DFT results

La2Ir4GePb3 [P-4m2, No. 115] by r²SCAN → enthalpy of formation -0.37 eV atom⁻¹
PtPd5Y2Si [Cm, No. 8] by vdW-DF-cx (remark: doubtful: it includes the strain energy of another functional's geometry) → enthalpy of formation -0.95 eV atom⁻¹
AlGa4BAs6 [P3m1, No. 156] by GFN1-xTB (tight binding) → stiffness matrix element C44 27.78 GPa, νH 0.300, empirically predicted hardness HV 4.711 GPa, longitudinal sound speed in the polycrystalline material 4.739 km/s, polycrystalline shear wave velocity 2.531 km/s, Debye temperature ΘD from the average sound velocity 301.4 K
BiSc3SeS5 [P21/m, No. 11] by r²SCAN → enthalpy of formation -1.69 eV atom⁻¹
epsilon-molybdic anhydride, +3% strain applied along the [100] axis by r2SCAN+rVV10 → lattice constant a 4.020 Å, b-axis length 3.674 Å, unit-cell edge length c 6.960 Å, theoretical density 4.790 g/cm³, mean nearest-neighbour distance 1.758 Å, shortest center-to-vertex distance in the Mo coordination polyhedron 1.676 Å; vs measured: MoO3 (P21/m): a = 3.954, b = 3.687, c = 7.095 Å (on the paper's own axes); unstrained MoO3 (Pnma): density 4.696 g/cm³ (299 K)
SnCd5S5Se [Cm, No. 8] by HSE06@PBE → theoretical direct band gap 2.459 eV
SrLi2In2P2 [R-3m, No. 166], at the lattice parameters of Na2Li2SrP2 by HSE → theoretical electronic band gap 0.00 eV
beta-diplutonium trioxide, +2.4% strain applied along the [11-20] axis by HSE → largest single-site spin moment (m_max) 4.280 Bohr magnetons; vs measured: unstrained Pu2O3 (β, hexagonal La2O3 type, P-3m1): ordered moment 0.85 μB (for Pu)
Ba4Ru2SO7 [C2/m] by r²SCAN → average volume per atom 16.4 Å3/atom
calcium metastannate (CaSnO3) [R-3, No. 148] by r²SCAN → average volume per atom 13.5 Å3/atom; vs measured: volume 13.29 Å³/atom (diffraction)
Ti3HfCN2 [P1, No. 1], -1.6% strain applied along the [100] axis by MACE-MPA-0 (machine-learned potential) → average volume per atom 11.7 Å3/atom
SnLa2I2 [R-3m, No. 166] by TPSS (remark: doubtful: it includes the strain energy of another functional's geometry) → enthalpy of formation -1.29 eV atom⁻¹
Bi2Sn3Se3Te3 [C2/m, No. 12] by GGA-PBEsol → DOS within ~0.4 eV of EF 0.308 states/eV per atom
Ga4N2PSb [R3m, No. 160], at the lattice parameters of Al4N2PSb by vdW-DF-C09 → DOS within ~0.2 eV of EF 0.177 states/eV per atom
Pt3Nb [Pm-3m, No. 221], -1.5% strain applied along the [001] axis by GGA-PBEsol → DOS within ~0.2 eV of EF 1.330 states/eV per atom, Fermi-surface average of vF 2.563 10⁵ m/s, energy relative to the unstrained structure 2.321 meV/atom, stress along the uniaxial loading direction (positive for tension) -3.193 GPa
Li4EuP3 [P4/mmm, No. 123] by optPBE-vdW → average volume per atom 17.2 Å3/atom
AsCu3 [Pm-3m, No. 221] by GGA-PBEsol → DOS within ~0.2 eV of EF 0.289 states/eV per atom
Cd2Sn2STe3 [P4/mmm] by PET-OMAD-S (machine-learned potential) (remark: without LO-TO splitting) → highest-frequency Γ mode without LO–TO splitting 169 cm^-1
GaCo2Fe2 [R-3m, No. 166] by r²SCAN → softest optical mode frequency at q = 0 (negative if unstable) 199.0 cm^-1
Pt6CrW [Pmm2, No. 25] by PET-OMat-S (machine-learned potential) → bulk modulus B 248 GPa
ZnHg2Se3 [P-3m1, No. 164] by rSCAN → DOS within ~0.2 eV of EF 0.414 states/eV per atom
CrPS3 [C2/m], on the lattice of CrPSe3 by r²SCAN → total magnetic moment per atom 0.43 μ_B/atom
BaMn2Sn2 [I4/mmm] by HSE → theoretical electronic band gap 0.00 eV
C2H7N3Se2 [P-1, No. 2] by vdW-DF2 (remark: doubtful: it includes the strain energy of another functional's geometry) → enthalpy of formation 0.09 eV atom⁻¹